DFT results

* LuYO3 (space group P63/mmc): r2SCAN bulk modulus K 152 GPa
* Pa2HfSiN2 (space group P63/mmc): r2SCAN bulk modulus K 168 GPa
* Zr6Al2O (space group Fm-3m): r2SCAN bulk modulus K 124 GPa
* Ta6CoB2 (space group P-62m): r2SCAN bulk modulus K 239 GPa
* Ti8Ga4N (space group Pmmm): r2SCAN bulk modulus K 129 GPa
* Nb3N2 (space group Immm): r2SCAN+rVV10 bulk modulus K 282 GPa
* MgVO2 (space group R-3m): r2SCAN bulk modulus K 178 GPa
* Fe6Be2N (space group Fm-3m): r2SCAN bulk modulus K 166 GPa
* Co3Ni (space group Pmma): r2SCAN bulk modulus K 227 GPa
* Nd2PtSi3 (space group Fmmm): PBEsol bulk modulus K 113 GPa
* CsCl-type YRh: r2SCAN bulk modulus K 117 GPa
* MgNb2O4 (space group Pbcm): PBEsol bulk modulus K 168 GPa
* PdHf3O8 (space group P1): r2SCAN bulk modulus K 225 GPa
* Pd2HfIn (space group Fm-3m): r2SCAN bulk modulus K 160 GPa
* Ti9C4 (space group P31m): r2SCAN bulk modulus K 147 GPa
* Ti2Ge (space group P-62m): r2SCAN bulk modulus K 141 GPa
* Ta5C4N (space group I4/m): r2SCAN bulk modulus K 331 GPa
* ZrTiW8 (space group P4/m): r2SCAN bulk modulus K 257 GPa
* BiMg2InO6 (space group R3): r2SCAN bulk modulus K 147 GPa
* Ca3CdHf4O12 (space group R3): r2SCAN bulk modulus K 145 GPa
* ScAlO3 (space group P63/mmc): r2SCAN bulk modulus K 213 GPa [experimental value: ScAlO3 (GdFeO3-type perovskite, Pnma): bulk modulus = 218 GPa (isothermal, from high-pressure compression)]
* ScTi14Re5OsB18 (space group Pm): r2SCAN bulk modulus K 253 GPa
* Nb2CS MAX phase (space group P63/mmc): LDA bulk modulus K 226 GPa
* Be3Ga8GeSi2B2As16 (space group P-4): r2SCAN bulk modulus K 82 GPa
* ZrW2AlC2 (space group P63/mmc): r2SCAN bulk modulus K 236 GPa
* Ho2Pt3Al9 (space group Cmcm): r2SCAN bulk modulus K 130 GPa
* Ta3B2C (space group Cmmm): r2SCAN bulk modulus K 305 GPa
* Ca2PbTiO6 (space group Pmn21): PBEsol bulk modulus K 151 GPa
* Y2Pa3C7 (space group I4/mmm): r2SCAN bulk modulus K 156 GPa
* wurtzite ZnO (space group P63mc): r2SCAN bulk modulus K 150 GPa [experimental value: bulk modulus = 142.6 GPa (wurtzite, x-ray diffraction under pressure)]
* Hf9HgSn2 (space group P63/mmc): r2SCAN bulk modulus K 119 GPa
* PaHfN2 (space group P4/mmm): r2SCAN bulk modulus K 251 GPa